DFT results

| formula | space group | system | measured | functional | remark | result |
|---|---|---|---|---|---|---|
| orthorhombic ordered Zr₀.₅Ti₀.₅O₂ | Cmmm | under biaxial strain of -1.6% in the (100) plane | - | PET-OMAD-S (machine-learned potential) | - | total energy per atom referenced to zero strain 9.759 meV atom⁻¹; mean in-plane stress σ∥ (positive = tensile) -8.761 GPa |
| trigonal TaSi₃C₂Ge₂ | P3m1 | - | - | r2SCAN+rVV10 | - | a-axis lattice constant 2.999 Å; unit cell dimension c 15.21 Å; density 6.090 g/cm^3; average nearest-neighbour interatomic distance 2.124 Å |
| tetragonal In₃Ga₂AlAs₆ | P4̄m2 | - | - | LDA | doubtful: the gap is so narrow that the bands may be crossed or inverted | calculated energy band gap 0.10 eV |
| cubic Li₅BiO | F4̄3m | at a pressure of 8 GPa | - | HSE06@PBE | - | calculated Eg (direct) 1.528 eV |
| tetragonal CdMnTe₂ | I4̄2d | - | - | HSE06 | not the ground state | highest spin moment of any atom 4.510 μ_B |
| zinc-blende InAs | F-43m | +1% uniaxial strain along [111] | unstrained InAs (F-43m): volume = 27.79 Å³/atom (diffraction) | r²SCAN | - | average volume per atom 28.7 Å³ per atom |
| tetragonal Pb₂TiNbO₆ | P4/mmm | - | - | LDA | - | net spin moment 0.00 Bohr magnetons per atom |
| tetragonal ordered InSb₀.₅P₀.₅ | P4̄m2 | - | - | PBE | - | bulk modulus B 46 GPa |